{"formula": "ordered Sn0.5Ge0.5Te", "sg": "P4/mmm", "case": "(001) biaxial strain, ε = +2%", "xc": "PBE", "mean atomic volume [Å³/atom]": 31.3}
{"formula": "Mg6Zn2BN", "sg": "P4/mmm", "xc": "r²SCAN", "mean atomic volume [Å³/atom]": 17.0}
{"formula": "Cd2S2SeZn", "sg": "I-4m2", "case": "(001) biaxial strain, ε = -0.5%", "xc": "WC", "mean atomic volume [Å³/atom]": 23.7}
{"formula": "B2 LiPd", "case": "(001) biaxial strain, ε = +1%", "xc": "PBEsol", "mean atomic volume [Å³/atom]": 13.0, "lab value": "unstrained LiPd (Pm-3m): volume = 13.31 Å³/atom (diffraction)"}
{"formula": "CO2", "sg": "P6222", "xc": "PBEsol", "mean atomic volume [Å³/atom]": 8.1, "lab value": "CO2 (Pa-3): volume = 14.82 Å³/atom (150 K, diffraction)"}
{"formula": "O4SiTi", "sg": "Pnc2", "case": "(001) biaxial strain, ε = -3%", "xc": "SevenNet-l3i5 (machine-learned potential)", "mean atomic volume [Å³/atom]": 8.8}
{"formula": "CdO", "sg": "P42/mnm", "xc": "LAK", "mean atomic volume [Å³/atom]": 17.9, "lab value": "CdO (Fm-3m): volume = 12.95 Å³/atom (diffraction)"}
{"formula": "ordered InSe0.5S0.5", "sg": "R3m", "xc": "PBE+D3(BJ)", "mean atomic volume [Å³/atom]": 27.7}
{"formula": "Al3AsP2", "sg": "P3m1", "case": "(0001) biaxial strain, ε = -1.6%", "xc": "GFN1-xTB (tight binding)", "mean atomic volume [Å³/atom]": 21.0}
{"formula": "ordered Sn0.5Ge0.5", "sg": "F-43m", "case": "(001) biaxial strain, ε = +1.5%", "xc": "RPBE", "mean atomic volume [Å³/atom]": 31.6}
{"formula": "MgZnO2", "sg": "P3m1", "case": "+1% uniaxial strain along [0001]", "xc": "rigid-ion Morse (force field)", "mean atomic volume [Å³/atom]": 11.9}
{"formula": "hexagonal diamond (C)", "xc": "r2SCAN+rVV10", "mean atomic volume [Å³/atom]": 5.7, "lab value": "volume = 5.56 Å³/atom (diffraction)"}
{"formula": "Pt2Se3Te", "sg": "P3m1", "xc": "PBE+D3(BJ)", "mean atomic volume [Å³/atom]": 20.8}
{"formula": "face-centered cubic Ir", "xc": "PBEsol", "mean atomic volume [Å³/atom]": 14.1, "lab value": "volume = 14.15 Å³/atom (diffraction)"}
{"formula": "Ag2In3", "sg": "C2/m", "case": "0.5 GPa", "xc": "PET-OMat-S (machine-learned potential)", "remark": "doubtful: it relaxed to a cell whose proportions differ from the given one's by over 8%", "mean atomic volume [Å³/atom]": 22.7}
{"formula": "Cd3HgS3Se", "sg": "Pm", "case": "uniaxial [001] strain of +1.5%", "xc": "PBE+D3", "mean atomic volume [Å³/atom]": 26.4}
{"formula": "NiRu", "sg": "R-3m", "xc": "PBEsol", "mean atomic volume [Å³/atom]": 12.0}
{"formula": "C6Mo5W", "sg": "Amm2", "case": "uniaxial [001] strain of -1%", "xc": "MACE-MPA-0 (machine-learned potential)", "mean atomic volume [Å³/atom]": 10.2}
{"formula": "AlLaO3", "sg": "I4/mcm", "case": "uniaxial [001] strain of +2%", "xc": "PET-MAD-S 1.6 (machine-learned potential)", "mean atomic volume [Å³/atom]": 10.9, "lab value": "unstrained AlLaO3 (Pm-3m): volume = 11.08 Å³/atom (diffraction)"}
{"formula": "As2PPd4SbSr2", "sg": "P4mm", "xc": "PBE", "mean atomic volume [Å³/atom]": 20.7}
{"formula": "N4Nb2TaTi", "sg": "P3m1", "xc": "PBEsol", "mean atomic volume [Å³/atom]": 10.4}
{"formula": "Al2GaN4Y", "sg": "C2/m", "xc": "LAK", "remark": "doubtful: it relaxed to a cell whose proportions differ from the given one's by over 8%", "mean atomic volume [Å³/atom]": 10.9}
{"formula": "B2InSb3", "sg": "P-6m2", "xc": "PBE+D3(BJ)", "mean atomic volume [Å³/atom]": 22.4}
{"formula": "CdH4Pb", "sg": "P4/mmm", "xc": "PET-MAD-S 1.6 (machine-learned potential)", "mean atomic volume [Å³/atom]": 12.3}